1. NaLiMg2F6 in Amm2: PBEsol electron effective mass 0.57 m_e
2. RuGe in Pm-3m, on the lattice of RuSi: LDA (VWN) calculated band gap 0.00 eV [experiment: unstrained RuGe (B20 cubic, P213): band gap = 0.15 eV (ceramic, electrical resistivity)]
3. tridymite-type AlPO4 in P6_3mc, under biaxial strain of -1.2% in the (0001) plane: PBE calculated smallest direct gap 5.323 eV
4. CdZnS2 in P3m1: PBE energy relative to the R3m structure 1.23 meV/atom
5. FeSi in Pm-3m: LAK (remark: doubtful: it includes the strain energy of another functional's geometry) formation energy 0.05 eV/atom [experiment: FeSi (P213): formation enthalpy = -19.2 kcal/mol (298 K, listed as formation energy)]
6. CdZn3Te4 in Amm2, +2.4% [001] uniaxial strain, lateral dimensions fixed: AM05 calculated band gap 1.01 eV
7. Ge in P43212: Tersoff (force field) volume 21.8 Å³/atom [experiment: volume = 20.45 Å³/atom (diffraction)]
8. BN in F-43m: PBE volume 5.9 Å³/atom [experiment: volume = 5.91 Å³/atom (diffraction)]
9. WReSe4 in P-6m2: PBE magnetic moment 0.08 μB/atom
10. In2Ga3Al3N8 in Pm: MACE-MPA-0 (machine-learned potential) lowest optical phonon at the zone centre (negative if imaginary) 83.94 cm⁻¹
11. LiSbOS in R3m: SevenNet-l3i5 (machine-learned potential) (remark: without LO-TO splitting) highest zone-center phonon 316 cm-1
12. LaCu2 in P6/mmm, -1% biaxial strain in the (11-20) plane: PBEsol volume 19.6 Å³/atom [experiment: unstrained LaCu2 (P6/mmm): volume = 20.81 Å³/atom (diffraction)]